PBEsol run on CuAl2-type iron digermanide(101) surface, 3.7 Å thin film (remark: not the ground state) finished: mean density of states in a window of roughly ±0.2 eV centred on E_F = 0.695 states/eV per atom, spin polarisation in the vicinity of the Fermi level = -27.38 %, max. atomic spin moment m_s = 1.677 μB
PBEsol run on Sc2GaN3(010) surface [Immm], 9.0 Å thin film finished: calculated E_g (direct) = 0.970 eV
HSE06@PBE run on CuPt-type In0.5Ga0.5P(11-20) surface, 4.1 Å thin film finished: calculated E_g (direct) = 2.747 eV [experiment: bulk In0.5Ga0.5P (CuPt-ordered, R3m): band gap = 1.8 eV (298 K, spontaneously ordered sample, approximate value)]
PBE run on γ''-iron mononitride finished: cell length a = 4.234 angstrom, density = 6.115 g/cm³, mean nearest-neighbor separation = 1.833 angstrom, minimum interatomic distance = 1.833 angstrom [experiment: a = 4.307 Å (diffraction)]
MACE-MPA-0+D3(BJ) (machine-learned potential) run on Y5Sc3In4N12 [I-4m2] finished: V/N = 13 A^3/atom
LDA run on WGeSi(001) surface [Cmcm], 9.2 Å thin film finished: work function = 4.6 eV
SevenNet-l3i5 (machine-learned potential) run on Ba2CaMoO6 [Fm-3m] finished: V/N = 15 A^3/atom [experiment: volume = 14.71 Å³/atom (diffraction)]
r2SCAN run on ScAuSi [P-6m2] (remark: doubtful: the average over energy may be far from the value at the Fermi level itself, and can even change the other way) finished: mean density of states in a window of roughly ±0.4 eV centred on E_F = 0.394 states/eV per atom
LDA run on zincblende indium monophosphide(110) surface, 8.2 Å thin film finished: electron affinity χ = 4.2 eV [experiment: electron affinity = 4.38 eV (single crystal, (110) face, photoelectric threshold minus gap)]
revPBE run on ordered Hf0.25Ti0.75O2 [P2/m], point defect F_O (site 2 of 4), 12.5% F substitution finished: calculated maximum gap around the Fermi energy = 2.309 eV, calculated occupied-unoccupied gap = 0.000 eV
PBEsol run on Sc2GaAlO6 [Cm], Mg substituting for Sc (4-fold site), 25% Mg finished: total spin moment per cell = 1 μB, max. atomic spin moment m_s = 0.367 μB
r2SCAN run on HfNb3N4(100) surface [Imm2], 4.5 Å thin film finished: mean density of states in a window of roughly ±0.2 eV centred on E_F = 0.616 states/eV per atom
PBE run on VNiF(11-20) surface [R3m], 3.9 Å thin film finished: work function = 4.1 eV
PBE run on titanium(IV) oxide(B) [C2/m], (100) surface, 17.6 Å thin film finished: electron affinity χ = 4.7 eV [experiment: TiO2 (phase not stated): electron affinity = 4.1 eV]
PET-OMat-S (machine-learned potential) run on ZrRuO4 [Cmmm], point defect Bi_Ru, 1 of 4 replaced finished: substitution energy = -0.3 eV
PBEsol run on Ti2HfCN2(010) surface [Imm2], 4.3 Å thin film finished: surface formation energy = 1.8 J/m2